DFT results

At the r²SCAN level, the tetragonal Nd₅Ni₂Bi (1 1 2) surface (space group I4/mcm, #140) shows a surface formation energy of 0.85 J m⁻².
At the r²SCAN level, the rhombohedral Ca₂Al₃Sn (011̄5) surface (space group R3̄m, #166) shows a surface formation energy of 0.77 J m⁻².
At the r²SCAN level, cubic K₄SrU₃O₁₂ (space group Im3̄m, #229) shows an average volume per atom of 16.5 Å^3/atom. Experiment gives it a volume of 16.23 Å³/atom (diffraction).
At the r²SCAN level, monoclinic TlGeF₅ (space group C2/c, #15) shows an average volume per atom of 15.7 Å^3/atom.
According to G₀W₀@r2SCAN (with r2SCAN's spin-orbit coupling added), triclinic Ge₂Te₃ (space group P1, #1) has a computed direct bandgap E_g,dir (G0W0 with SOC) of 2.03 eV and a lowest direct bandgap relative to the fundamental bandgap (one-shot GW with spin-orbit interaction) of 0.06 eV.
According to r²SCAN, MnP-type PdGe (space group Pnma) has an average energy of a set of vacancies of 0.96 eV.
At the r2SCAN+U level, rhombohedral Mo₃₁O₄₅(TeO₃) (space group R3, #146) (remark: the magnetic order is undecided) shows a net spin moment of 0.05 μB per atom.
At the r²SCAN level, cubic ordered Ge₀.₈₇₅Si₀.₁₂₅ (space group P4̄3m, #215) shows a computed band-gap energy of 0.50 eV.
According to r²SCAN, VPt3 (space group Pm-3m) has a net spin moment of 0.34 μB per atom. In the lab, it shows a saturation moment per atom of 0.0253 μB (Cu3Au type, atomically ordered).
At the r²SCAN level, Lu6Cu23 (space group Fm-3m) shows an average volume per atom of 14.5 Å^3/atom.
According to r²SCAN, rhombohedral Er₂PdAl₃ (space group R3̄m, #166) has an average volume per atom of 19.0 Å^3/atom.
According to r²SCAN, orthorhombic Ba₂GaN (space group Pnma, #62) has a shear modulus of 19 GPa and an E of 48 GPa.
According to r²SCAN, a neutral N vacancy in LiSrN (space group P42/mmc) (remark: unsure) has a change in total supercell magnetisation on introducing a vacancy of 0.00 μ_B.
At the r²SCAN level, trirutile magnesium tantalate shows a shear modulus of 102 GPa and an E of 260 GPa.
According to r²SCAN, monoclinic Lu₄MnS₇ (space group Cm, #8) has an enthalpy of formation of -2.08 eV/atom.
At the r2SCAN+rVV10 level, double perovskite calcium orthotellurate shows an average volume per atom of 12.8 Å^3/atom.
At the r²SCAN level, rhombohedral SrCeN₂ (space group R3̄m, #166) shows a density ρ of 6.19 g cm⁻³, an E_hull (compound itself excluded from the hull) of -115 meV/atom and an E_coh of 5.24 eV/atom.
According to r2SCAN+rVV10, DyRhBi (space group P-62m) (remark: 4f levels left out) has a computed band-gap energy of 0.00 eV.
According to r2SCAN+rVV10, the cubic MgRu₂Sb (1 1 0) surface (space group Fm3̄m, #225) has a vacuum work function of 4.43 eV.
According to r²SCAN, the Magnéli phase V₇O₁₃ (1 0 3) surface has a vacuum work function of 5.13 eV.
According to HSE, cubic BaScO₃ (space group Pm3̄m, #221) has an enthalpy of formation of -2.77 eV/atom.
At the r²SCAN level, the orthorhombic AlTi₂O₅ (1 0 0) surface (space group Cmcm, #63) shows a surface formation energy of 1.10 J m⁻².
According to r²SCAN, Li2Ag2Ge (space group R-3m) has an average volume per atom of 15.8 Å^3/atom.
At the r²SCAN level, Ba3Au2 (space group R-3) shows an enthalpy of formation of -0.66 eV/atom.